DFT results

PET-OMat-S (machine-learned potential) predicts that Mn4Be3S6Se [R3m] has a formation enthalpy of -0.66 eV per atom.

GGA-PBEsol gives Ta₂W₃Nb₂ [R3̄m] a C33 of 316.0 GPa, a C44 of 79.27 GPa, a VRH Poisson's ratio of 0.371, a polycrystalline longitudinal elastic wave velocity v_l of 4.650 km/s, a transverse acoustic velocity v_T in polycrystalline form of 2.105 km/s and a Debye temperature from elastic constants of 277.1 K.

GGA-PBEsol gives Ba₂Au₃Se₂Te₂ [I4/mmm] a calculated E_g of 0.00 eV.

r²SCAN gives LiTePSe [R3m] a formation enthalpy of -0.28 eV per atom.

r²SCAN predicts that HfZrSi₂O₈ [Cm] has an atomic volume of 12.1 Å³ per atom.

LAK gives CaGaP₂O₈ [C2/m] (remark: doubtful: it includes the strain energy of another functional's geometry) a formation enthalpy of -2.52 eV per atom.

PET-OMat-S (machine-learned potential) predicts that Ba₅Ga₅Sn [P6̄m2] (-2.4% biaxial strain in the (0001) plane) has an atomic volume of 31.0 Å³ per atom.

HSE gives Cs2SeCl2Br4 [I4/mmm] a calculated E_g of 2.90 eV.

GGA-PBEsol gives BeNa₂SiTeSe₃ [P1] a directional harmonic mean hole mass ⟨1/m_h*⟩⁻¹ of 0.474 m₀.

r²SCAN gives GeSiO₄ [I4₁md] a calculated E_g of 4.02 eV.

GGA-PBEsol predicts that KBaHgBi [F-43m] (remark: doubtful) has a static dielectric constant κ of 32.9.

HSE predicts that Rh₃Cu₂ [R3̄m] has a K_0 of 210 GPa.

r²SCAN predicts that Ba₂Co₂Rh₂As₃P [C2] (at 4.5 GPa) has a lattice parameter a of 5.479 Å, a lattice parameter b of 12.72 Å, a c-axis lattice parameter of 5.478 Å, a mass density of 7.426 g/cm3, a mean nearest-neighbour (NN) spacing of 2.484 Å and an average Co-site bond length (4 nearest neighbors) of 2.342 Å.

r2SCANh gives C18H10Cl2O2S2 [P-1] a calculated E_g of 1.96 eV. In experiments on C18H10Cl2O2S2 (P-1), the optical gap is 2.08 eV (295 K, optical spectroscopy).

r²SCAN predicts that Tl₄CdHgS₄ [P2/m] (on the lattice of Tl4CdHgSe4) has a median optical transition energy of 4.148 eV.

GGA-PBEsol gives Co2NiSn [P4/mmm] a mass density of 9.879 g/cm3, a mean nearest-neighbour (NN) spacing of 2.590 Å, a lattice parameter a of 3.662 Å, a c-axis lattice parameter of 3.701 Å and an average Co-site bond length (12 nearest neighbors) of 2.599 Å.

GGA-PBEsol gives tetrarooseveltite (bismuth(III) arsenate) a directional harmonic mean hole mass ⟨1/m_h*⟩⁻¹ of 1.021 m₀.

r²SCAN gives Na₆SnS₄ [P6₃mc] an atomic volume of 24.7 Å³ per atom.

OFR2 predicts that LiPd2 [Fd-3m] has a formation enthalpy of -0.19 eV per atom.

PBEsol+SOC predicts that MnPtS₂ [R3̄m] has an electronic density of states near the Fermi level (within about 0.2 eV) of 0.432 states/eV per atom, a largest local magnetic moment (spin contribution) of 1.859 μB and a maximum absolute local orbital moment of 0.017 μB.

rVV10 predicts that HfZrSe₂Te₂ [C2/m] has an atomic volume of 29.1 Å³ per atom.

r²SCAN gives SrZnSn [P6̄m2] (on the lattice of SrAgSn) an electronic density of states near the Fermi level (within about 0.2 eV) of 0.502 states/eV per atom.

DFT-LDA predicts that SrAu₂Ga₂ [P4/nmm] (at 4 GPa) has an electronic density of states near the Fermi level (within about 0.2 eV) of 0.418 states/eV per atom.

GGA-PBEsol gives YbMn2Ga2 [I4/mmm] (remark: not the ground state; 4f moments left out) a magnetic moment of 0.98 μB per atom.